{"formula": "K₂₄Ag₇RhF₄₈", "sg": "P1̄", "xc": "DFT (r2SCAN)", "enthalpy of formation [eV/atom]": -2.4}
{"formula": "NiGeSb", "sg": "P21/c", "xc": "DFT (r2SCAN)", "bulk elastic modulus [GPa]": 107}
{"formula": "Pd₂AuBi", "sg": "P4/mmm", "xc": "r2SCAN+rVV10", "density [g/cm³]": 14.18, "energy above the convex hull of competing phases [meV atom⁻¹]": 101, "atomisation energy per atom [eV/atom]": 3.90, "D(EF) [per eV per atom]": 0.69}
{"formula": "Ca₂Ni₃O₈ (201) surface", "sg": "C2/m", "case": "spin-unpolarized", "xc": "r2SCAN+rVV10", "E_surf [J m⁻²]": 1.8}
{"formula": "In₄SbTe₃", "sg": "I4/mmm", "xc": "r2SCAN+rVV10", "remark": "82% if the elements aren't told apart", "percentage of total facet area from the dominant form in the equilibrium morphology [%]": 55}
{"formula": "Cs₂CaH₄ (001) surface", "sg": "I4/mmm", "xc": "r2SCAN+rVV10", "E_surf [J m⁻²]": 0.2}
{"formula": "Sr₂LaGaO₅", "sg": "Fmmm", "xc": "DFT (r2SCAN)", "enthalpy of formation [eV/atom]": -3.0}
{"formula": "perovskite NdScO₃", "observed": "NdScO3 (Pnma): band gap = 5.52 eV (film, ellipsometry)", "xc": "DFT (r2SCAN)", "remark": "4f levels left out", "calculated energy gap [eV]": 4.9}